When SrO2 in Cmcm, no. 63 is calculated with evGW@r2SCAN, the computed direct gap Eg,dir is 6.812 eV.
We ran OFR2 on scheelite-type HfSiO4 in I4_1/a, no. 88 ((110) in-plane biaxial strain of +1.2%) and found that its computed direct gap Eg,dir is 5.050 eV.
We ran CAM-B3LYP on ordered Cd0.25Zn0.75WO4 in P2, no. 3 (same cell size and shape as MgZn3W4O16) and found that its computed direct gap Eg,dir is 7.555 eV.
When ordered In0.8Ga0.2P in I-4, no. 82 (-4.5% uniaxial deformation along [100], cell otherwise fixed) is calculated with N12-SX, the computed direct gap Eg,dir is 1.893 eV. Measurements on unstrained In0.8Ga0.2P (alloy, F-43m) find a band gap of 1.54 eV (single crystal, 300 K, direct, absorption).
We ran GW (G0W0 from PBE) on ordered Cd0.2Zn0.8S0.2Se0.8 in R3m, no. 160 and found that its computed direct gap Eg,dir is 1.778 eV.
When rock salt MgTe is calculated with GW (G0W0 from r2SCAN), the computed direct gap Eg,dir is 3.437 eV. When MgTe (F-43m) is measured, the band gap is 3.5 eV (quoted in the Experimental column of Table 1).
We ran HISS+SOC on Ag2ZnSnS4 in Pc, no. 7 (biaxially strained by +1.5% in the (001) plane, cell otherwise fixed) and found that its computed direct gap Eg,dir is 2.396 eV, its strain energy is 4.300 meV atom⁻¹ and its mean in-plane normal stress in the tension-positive convention is 1.926 GPa.
We ran DFT-HSE06 on BaSr2Te3 in P-3m1 and found that its computed direct gap Eg,dir is 3.051 eV.